[PET-OMat-S (machine-learned potential)] RhSc3S6 in R-3: shear modulus (VRH average) = 45.64 GPa, VRH-averaged elastic modulus E = 112.1 GPa, elastic tensor component C11 = 120.0 GPa, elastic tensor component C12 = 32.69 GPa, elastic tensor component C13 = 48.24 GPa, elastic tensor component C33 = 120.5 GPa
[MACE-MPA-0 (machine-learned potential)] VAu3 in P4/nmm (remark: doubtful: it relaxed to a cell whose proportions differ from the given one's by over 8%): average volume per atom = 17.0 Å3/atom
[PET-OMAD-S (machine-learned potential)] B-Ta2O5, at 6 GPa: average volume per atom = 11.4 Å3/atom; vs observed: Ta2O5 (Pmmm) at ambient pressure: volume = 12.73 Å³/atom (diffraction)
[GGA-PBEsol] CsK2Ag3Sb2 in R-3m, on the lattice of RbK2Ag3Sb2 (remark: without LO-TO splitting): ω_max(Γ) = 210 cm-1
[GGA-PBEsol] Li2TaBiO6 in R3, +0.5% (0001) biaxial strain: lowest Γ-point phonon frequency excluding acoustic modes (imaginary reported as negative) = 154.7 cm-1, mean high-frequency relative permittivity = 6.120, directionally averaged long-wavelength refractive index = 2.474, extraordinary minus ordinary refractive index = 0.108
[PET-OMat-S (machine-learned potential)] Hg3S2Se in R3m: lowest Γ-point phonon frequency excluding acoustic modes (imaginary reported as negative) = 17.05 cm-1
[GGA-PBEsol] Mg3Zn3S5Se in P3m1: lowest Γ-point phonon frequency excluding acoustic modes (imaginary reported as negative) = 32.50 cm-1, mean high-frequency relative permittivity = 5.255, direction-averaged lattice contribution to the thermal conductivity at 300 K = 10.34 W/(m·K), κ_L perpendicular to c at 300 K = 12.60 W/(m·K), isotropic average of the lattice thermal conductivity tensor at 300 K in the absence of isotopic disorder = 10.73 W/(m·K), directionally averaged long-wavelength refractive index = 2.292
[r²SCAN] In2Al2P3As in R3m, uniaxially strained by +2% along [0001], zero transverse strain (remark: without LO-TO splitting): ω_max(Γ) = 429 cm-1
[r²SCAN] ordered Mg1.75Zn0.25Si in P-43m: formation energy per atom = -0.15 eV atom⁻¹
[GFN1-xTB (tight binding)] B4PAs2Sb in Pmm2: lowest Γ-point phonon frequency excluding acoustic modes (imaginary reported as negative) = 116.9 cm-1
[SevenNet-l3i5 (machine-learned potential)] In2O3 in P6_3/mmc, at 6 GPa: average volume per atom = 13.5 Å3/atom; vs observed: In2O3 (R-3c) at ambient pressure: volume = 12.61 Å³/atom (diffraction)
[LDA] ordered Rb1.5K0.5O in P-4m2: m_e* = 0.34 m_0
[GGA-PBEsol] CdZn4Se2Te3 in R3m: formation energy per atom = -0.48 eV atom⁻¹
[TASK] Ga5AlSb6 in Pmm2: calculated bandgap energy = 0.98 eV
[HSE06] Au2ZnSiS2Te2 in C2: calculated bandgap energy = 1.80 eV
[LDA] SrAu2ZnSn in I-4m2: electronic DOS in a window of about ±0.2 eV centered on the Fermi energy = 0.498 states/eV per atom